Simulation summary

MACE-MPA-0 (machine-learned potential) predicts that Hf2ZrNb3N6 [P3m1] has a C44 of 149.4 GPa, a Poisson's ratio ν_H in the Hill approximation of 0.342, a polycrystalline longitudinal elastic wave velocity v_l of 6.525 km/s, a S-wave velocity of the polycrystalline material of 3.201 km/s and a θ_D^el of 475.4 K.
PET-OMat-S (machine-learned potential) predicts that wurtzite GaP [P63mc] has a C44 of 39.50 GPa, a Poisson's ratio ν_H in the Hill approximation of 0.245, a Vickers hardness (empirical model) of 7.146 GPa, a polycrystalline longitudinal elastic wave velocity v_l of 5.916 km/s, a S-wave velocity of the polycrystalline material of 3.440 km/s and a θ_D^el of 412.5 K. Experiment gives GaP (F-43m) a Poisson's ratio of 0.31 (single crystal), a longitudinal speed of sound of 6.32 km/s (298 K) and a transverse speed of sound of 3.75 km/s. Experiment gives GaP (sphalerite, F-43m) a Debye temperature of 446 K. Experiment gives GaP (zincblende, F-43m) a hardness of 940 kgf/mm².
DFT (r2SCAN) gives ZnIr [Pm-3m] a C44 of 127.8 GPa, a Poisson's ratio ν_H in the Hill approximation of 0.323, a polycrystalline longitudinal elastic wave velocity v_l of 4.676 km/s, a S-wave velocity of the polycrystalline material of 2.390 km/s and a θ_D^el of 334.1 K.
DFT (PBE) gives Rh a C44 of 185.6 GPa, a Poisson's ratio ν_H in the Hill approximation of 0.252, a polycrystalline longitudinal elastic wave velocity v_l of 6.176 km/s, a S-wave velocity of the polycrystalline material of 3.555 km/s and a θ_D^el of 486.8 K. In experiments on Rh (Fm-3m), the C44 is 184.1 GPa (single crystal, 300 K), the Poisson's ratio is 0.26 (fcc), the longitudinal speed of sound is 6 km/s (polycrystal), the transverse speed of sound is 3470 m/s and the Debye temperature is 480 K (fcc).